Formula  Symmetry  Case  expt.  Functional  Remark  Workfunction [eV]
ScBiSb2Te6  -  neutral Bi-on-Te antisite (site 5 of 6) in a sheet, 20-atom cell  -  DFT (r2SCAN)  doubtful  5.64
IrCu2Al3  Cmmm  (100) surface, 6.3 Å film  -  DFT (PBEsol)  -  4.65
(110) RuRhAl2 surface  P4/mmm  4.2 Å film  -  DFT (PBEsol)  -  4.85
(110) Ni2GeSi surface  Pmm2  4.5 Å film  -  DFT-LDA  -  4.88
(110) Co2FeSi surface  Fm-3m  4.0 Å film  -  DFT (PBE)  -  4.72
TiTe2  -  Sb dopant on a Ti site in a sheet, 14.3% Sb  -  DFT-LDA  -  5.02
GaSe  -  neutral Ga vacancy in a sheet, 36-atom cell  -  DFT-LDA  -  5.69
BaNi2As2  C2/m  (001) surface, 7.9 Å film  -  DFT (PBE)  -  4.00
MnRh  Pm-3m  (110) surface, 4.2 Å film  -  PW91  -  4.41
4Ha-NbSe2  -  2D sheet, 1 layer  NbSe2 (P63/mmc): work function 5.9 eV  rev-vdW-DF2  -  5.71
(11-20) ZrTiN2 surface  P-6m2  9.2 Å film  -  DFT-LDA  -  3.81
(100) Hf2Zr2AuCu surface  C2/m  16.9 Å film  -  DFT (PBEsol)  -  3.94
InGaSe3  -  Pb dopant on an In site in a sheet, 25% Pb  -  rev-vdW-DF2  doubtful  5.66
(001) Fe4B3 surface  C2/c  3.7 Å film  -  DFT (PBE)  -  4.46
MnAlGe  -  (100)-oriented slab, about 8 Å thick, with Fe for the outermost Mn  -  optB86b-vdW  -  4.67
Pt3Se4Te2  P3m1  2D sheet, 2 layers  -  PBE+D3(BJ)  doubtful  4.80
3R-TaS2  -  2D sheet, 3 layers  TaS2 (P63/mmc): work function 5.6 eV  optB88-vdW  -  6.24
Pt2Mo-type VNi2  Immm  (001) surface, 15.0 Å film  -  DFT (PBEsol)  -  5.00
TaAs2  C2/m  (100) surface, 4.1 Å film  -  DFT (PBEsol)  -  5.06
orthorhombic NiGe  Pnma  (001) surface, 5.7 Å film  -  DFT (PBE)  -  4.29
(11-20) Sn2Si3C4Ge surface  P3m1  5.2 Å film  -  DFT (PBE)  -  4.66
(0001) 4H-Au surface  -  12.0 Å film  Au (Fm-3m): work function 5.1 eV (photoelectric)  DFT (PBE)  -  5.35
(110) PtPdCo2 surface  Pmmm  6.5 Å film  -  r2SCAN+rVV10  -  5.02
(11-20) TaNbC2 surface  P-6m2  7.6 Å film  -  DFT (r2SCAN)  -  3.80
BaCr2As2  I4/mmm  (101) surface, 7.6 Å film  -  DFT-LDA  not the ground state  4.11
(11-20) PtCuAl4 surface  R-3m  8.2 Å film  -  optB88-vdW  -  4.71
IrInBi  F-43m  (110) surface, 11.4 Å film  -  DFT (PBE)  -  4.31
(11-20) PbSiGe2 surface  R3m  8.3 Å film  -  DFT (PBEsol)  -  4.60
(001) CoWP surface  Pnma  6.7 Å film  -  DFT (r2SCAN)  -  4.25
Cr  -  (111)-oriented slab, about 7 Å thick, with V for the outermost Cr  -  DFT (r2SCAN)  -  3.82
beta-SrSi2  I41/amd  (100) surface, 4.4 Å film  -  optB88-vdW  -  3.15
(110) Heusler LuCu2In surface  -  6.8 Å film  -  DFT (PBEsol)  -  3.98